First-principles data

the barium bismuth oxide BaBi2O4 in R-3m, no. 166 was studied in HSE06+D3, where its C33 equals 33.82 GPa, its C44 equals 3.35 GPa and its polycrystalline Poisson's ratio ν (Hill average) equals 0.412. Within r²SCAN, LiAg2SbSe4 in P-42m is found to have a C33 of 18.27 GPa, a C44 of 2.99 GPa, a polycrystalline Poisson's ratio ν (Hill average) of 0.317, a longitudinal sound speed in the polycrystalline material of 2.015 km s⁻¹, a transverse sound velocity vt of the polycrystalline aggregate of 1.044 km s⁻¹ and an elastic-constant Debye temperature TD of 106.6 K. Within GFN1-xTB (tight binding), W3MoS7Te in P3m1, no. 156 (remark: doubtful: it relaxed to a cell whose proportions differ from the given one's by over 8%) is found to have a C33 of 103.8 GPa, a C44 of 13.03 GPa and a polycrystalline Poisson's ratio ν (Hill average) of 0.254. Within GGA-PBEsol, intermetallic VCrCo6 in P-6m2, no. 187 is found to have a C33 of 571.1 GPa, a C44 of 131.3 GPa, a polycrystalline Poisson's ratio ν (Hill average) of 0.269, a longitudinal sound speed in the polycrystalline material of 7.341 km s⁻¹, a transverse sound velocity vt of the polycrystalline aggregate of 4.127 km s⁻¹ and an elastic-constant Debye temperature TD of 629.5 K. Within HSE, ZnAl4As4S in R3m is found to have a C33 of 147.7 GPa, a C44 of 37.03 GPa, a polycrystalline Poisson's ratio ν (Hill average) of 0.261, a longitudinal sound speed in the polycrystalline material of 5.896 km s⁻¹, a transverse sound velocity vt of the polycrystalline aggregate of 3.353 km s⁻¹ and an elastic-constant Debye temperature TD of 393.5 K. Within r²SCAN, intermetallic Al3Mo2Cu in P4/mmm, no. 123 is found to have a C33 of 298.7 GPa, a C44 of 67.74 GPa, a polycrystalline Poisson's ratio ν (Hill average) of 0.322, a longitudinal sound speed in the polycrystalline material of 6.027 km s⁻¹, a transverse sound velocity vt of the polycrystalline aggregate of 3.090 km s⁻¹ and an elastic-constant Debye temperature TD of 419.8 K. Within HSE, intermetallic Co2AlGa2 in P-3m1, no. 164 is found to have a C33 of 339.2 GPa, a C44 of 59.09 GPa, a polycrystalline Poisson's ratio ν (Hill average) of 0.296, a longitudinal sound speed in the polycrystalline material of 5.982 km s⁻¹, a transverse sound velocity vt of the polycrystalline aggregate of 3.220 km s⁻¹ and an elastic-constant Debye temperature TD of 452.8 K. Ti2NbSi2C5 in P3m1, no. 156 was studied in r²SCAN, where its C33 equals 317.0 GPa, its C44 equals 47.62 GPa, its polycrystalline Poisson's ratio ν (Hill average) equals 0.324, its longitudinal sound speed in the polycrystalline material equals 8.364 km s⁻¹, its transverse sound velocity vt of the polycrystalline aggregate equals 4.271 km s⁻¹ and its elastic-constant Debye temperature TD equals 618.4 K. intermetallic Sc2OsPd in P4/mmm, no. 123 (in the Sc2OsNi lattice) was studied in HSEsol, where its C33 equals 323.7 GPa, its C44 equals 77.75 GPa, its polycrystalline Poisson's ratio ν (Hill average) equals 0.305, its longitudinal sound speed in the polycrystalline material equals 5.566 km s⁻¹, its transverse sound velocity vt of the polycrystalline aggregate equals 2.950 km s⁻¹ and its elastic-constant Debye temperature TD equals 392.3 K. intermetallic V2WCr2 in R-3m, no. 166 was studied in GGA-PBEsol, where its C33 equals 336.9 GPa, its C44 equals 118.2 GPa, its polycrystalline Poisson's ratio ν (Hill average) equals 0.334, its longitudinal sound speed in the polycrystalline material equals 6.092 km s⁻¹, its transverse sound velocity vt of the polycrystalline aggregate equals 3.041 km s⁻¹ and its elastic-constant Debye temperature TD equals 435.0 K. Within GGA-PBEsol, Zn2Cd5Se3Te4 in R3m, no. 160 is found to have a C33 of 81.42 GPa, a C44 of 14.32 GPa, a polycrystalline Poisson's ratio ν (Hill average) of 0.343, a longitudinal sound speed in the polycrystalline material of 3.501 km s⁻¹, a transverse sound velocity vt of the polycrystalline aggregate of 1.711 km s⁻¹ and an elastic-constant Debye temperature TD of 184.6 K. Pd4Ni4Si3Ge in I4mm was studied in r²SCAN, where its C33 equals 343.9 GPa, its C44 equals 77.39 GPa, its polycrystalline Poisson's ratio ν (Hill average) equals 0.333, its longitudinal sound speed in the polycrystalline material equals 5.738 km s⁻¹, its transverse sound velocity vt of the polycrystalline aggregate equals 2.873 km s⁻¹ and its elastic-constant Debye temperature TD equals 410.1 K. Within GGA-PBEsol, intermetallic Nb8Pb in I4/mmm, no. 139 is found to have a C33 of 246.8 GPa, a C44 of 52.48 GPa, a polycrystalline Poisson's ratio ν (Hill average) of 0.390, a longitudinal sound speed in the polycrystalline material of 4.767 km s⁻¹, a transverse sound velocity vt of the polycrystalline aggregate of 2.028 km s⁻¹ and an elastic-constant Debye temperature TD of 259.3 K. the strontium zinc germanide SrZn4Ge3 in P4/mmm, no. 123 was studied in GGA-PBEsol, where its C33 equals 100.2 GPa, its C44 equals 28.13 GPa, its polycrystalline Poisson's ratio ν (Hill average) equals 0.344, its longitudinal sound speed in the polycrystalline material equals 3.963 km s⁻¹, its transverse sound velocity vt of the polycrystalline aggregate equals 1.933 km s⁻¹ and its elastic-constant Debye temperature TD equals 242.7 K. Within GGA-PBEsol, LuSc2ZnN in P4/mmm is found to have a C33 of 229.5 GPa, a C44 of 77.55 GPa, a polycrystalline Poisson's ratio ν (Hill average) of 0.216, a longitudinal sound speed in the polycrystalline material of 5.622 km s⁻¹, a transverse sound velocity vt of the polycrystalline aggregate of 3.383 km s⁻¹ and an elastic-constant Debye temperature TD of 430.2 K. Within GGA-PBEsol, Li2ZnSiTe4 in I-42m, no. 121 is found to have a C33 of 42.35 GPa, a C44 of 8.73 GPa, a polycrystalline Poisson's ratio ν (Hill average) of 0.343, a longitudinal sound speed in the polycrystalline material of 3.223 km s⁻¹, a transverse sound velocity vt of the polycrystalline aggregate of 1.575 km s⁻¹ and an elastic-constant Debye temperature TD of 172.9 K. Within r²SCAN, GaBSb2 in R3m, no. 160 is found to have a C33 of 166.8 GPa, a C44 of 42.17 GPa, a polycrystalline Poisson's ratio ν (Hill average) of 0.222, an estimated Vickers hardness (empirical correlation) of 7.191 GPa, a longitudinal sound speed in the polycrystalline material of 4.809 km s⁻¹ and a transverse sound velocity vt of the polycrystalline aggregate of 2.874 km s⁻¹. Within HSE, the lanthanum palladium nickel antimonide La2PdNiSb2 in P-6m2, no. 187 is found to have a C33 of 110.0 GPa, a C44 of 40.56 GPa, a polycrystalline Poisson's ratio ν (Hill average) of 0.305, a longitudinal sound speed in the polycrystalline material of 4.215 km s⁻¹, a transverse sound velocity vt of the polycrystalline aggregate of 2.231 km s⁻¹ and an elastic-constant Debye temperature TD of 255.6 K. Within rev-vdW-DF2, the hafnium titanium sulfide HfTi2S6 in P-31m, no. 162 is found to have a C33 of 44.97 GPa, a C44 of 14.39 GPa and a polycrystalline Poisson's ratio ν (Hill average) of 0.207. Within rVV10, the niobium oxide Nb5O2 in I4/mmm, no. 139 is found to have a C33 of 346.7 GPa, a C44 of 48.21 GPa and a polycrystalline Poisson's ratio ν (Hill average) of 0.355. Experimentally, BaMoO4 (I41/a) has a Debye temperature of 295 K (calorimetric, relaxation calorimetry at very low temperatures). Within GGA-PBEsol, scheelite-type BaMoO4 in I41/a is found to have a C33 of 84.15 GPa, a C44 of 27.80 GPa, a polycrystalline Poisson's ratio ν (Hill average) of 0.325, a longitudinal sound speed in the polycrystalline material of 4.389 km s⁻¹, a transverse sound velocity vt of the polycrystalline aggregate of 2.237 km s⁻¹ and an elastic-constant Debye temperature TD of 294.1 K. Within HSE06+D3, Sr2TeBr2 in R-3m is found to have a C33 of 16.02 GPa, a C44 of 5.29 GPa and a polycrystalline Poisson's ratio ν (Hill average) of 0.267. Within HSE, Zr6Ge2N in P-31m, no. 162 is found to have a C33 of 197.2 GPa, a C44 of 23.99 GPa, a polycrystalline Poisson's ratio ν (Hill average) of 0.375, a longitudinal sound speed in the polycrystalline material of 4.777 km s⁻¹, a transverse sound velocity vt of the polycrystalline aggregate of 2.136 km s⁻¹ and an elastic-constant Debye temperature TD of 262.9 K. Within GGA-PBEsol, TaGeSe2 in P6_3/mmc, no. 194 is found to have a C33 of 193.8 GPa, a C44 of 11.52 GPa, a polycrystalline Poisson's ratio ν (Hill average) of 0.310, a longitudinal sound speed in the polycrystalline material of 3.793 km s⁻¹, a transverse sound velocity vt of the polycrystalline aggregate of 1.990 km s⁻¹ and an elastic-constant Debye temperature TD of 238.9 K. Within rev-vdW-DF2, the zirconium hafnium tin telluride ZrHfSnTe6 in P3m1, no. 156 is found to have a C33 of 31.57 GPa, a C44 of 8.67 GPa and a polycrystalline Poisson's ratio ν (Hill average) of 0.286. Within HSE, LaAuIn5 in P4/mmm is found to have a C33 of 109.1 GPa, a C44 of 17.96 GPa, a polycrystalline Poisson's ratio ν (Hill average) of 0.310, a longitudinal sound speed in the polycrystalline material of 3.345 km s⁻¹, a transverse sound velocity vt of the polycrystalline aggregate of 1.755 km s⁻¹ and an elastic-constant Debye temperature TD of 198.1 K. intermetallic TaZn3 in I4/mmm, no. 139 was studied in r²SCAN, where its C33 equals 174.0 GPa, its C44 equals 63.12 GPa, its polycrystalline Poisson's ratio ν (Hill average) equals 0.314, its longitudinal sound speed in the polycrystalline material equals 4.530 km s⁻¹, its transverse sound velocity vt of the polycrystalline aggregate equals 2.361 km s⁻¹ and its elastic-constant Debye temperature TD equals 319.8 K. TiCrN in P4/nmm was studied in HSE, where its C33 equals 510.5 GPa, its C44 equals 149.9 GPa, its polycrystalline Poisson's ratio ν (Hill average) equals 0.245, its longitudinal sound speed in the polycrystalline material equals 9.235 km s⁻¹, its transverse sound velocity vt of the polycrystalline aggregate equals 5.364 km s⁻¹ and its elastic-constant Debye temperature TD equals 820.1 K. the lanthanum ruthenium zinc carbide LaRu2Zn2C in P4/mmm, no. 123 was studied in HSE, where its C33 equals 228.8 GPa, its C44 equals 75.90 GPa, its polycrystalline Poisson's ratio ν (Hill average) equals 0.247, its longitudinal sound speed in the polycrystalline material equals 5.760 km s⁻¹, its transverse sound velocity vt of the polycrystalline aggregate equals 3.340 km s⁻¹ and its elastic-constant Debye temperature TD equals 440.2 K. Sr3AsClBr2 in P4/mmm, no. 123 was studied in GGA-PBEsol, where its C33 equals 80.13 GPa, its C44 equals 13.66 GPa, its polycrystalline Poisson's ratio ν (Hill average) equals 0.241, its longitudinal sound speed in the polycrystalline material equals 3.990 km s⁻¹, its transverse sound velocity vt of the polycrystalline aggregate equals 2.329 km s⁻¹ and its elastic-constant Debye temperature TD equals 239.8 K. Within GGA-PBEsol, Ga4SiC4 in P6_3mc, no. 186 (in the Al4SiC4 lattice) is found to have a C33 of 419.6 GPa, a C44 of 110.0 GPa, a polycrystalline Poisson's ratio ν (Hill average) of 0.241, a longitudinal sound speed in the polycrystalline material of 8.001 km s⁻¹, a transverse sound velocity vt of the polycrystalline aggregate of 4.676 km s⁻¹ and an elastic-constant Debye temperature TD of 689.5 K. La3Zn4Si2 in P-62m (on the lattice of Sc3Zn4Si2) was studied in HSE, where its C33 equals 295.2 GPa, its C44 equals 127.0 GPa, its polycrystalline Poisson's ratio ν (Hill average) equals 0.329, its longitudinal sound speed in the polycrystalline material equals 5.775 km s⁻¹, its transverse sound velocity vt of the polycrystalline aggregate equals 2.918 km s⁻¹ and its elastic-constant Debye temperature TD equals 381.1 K.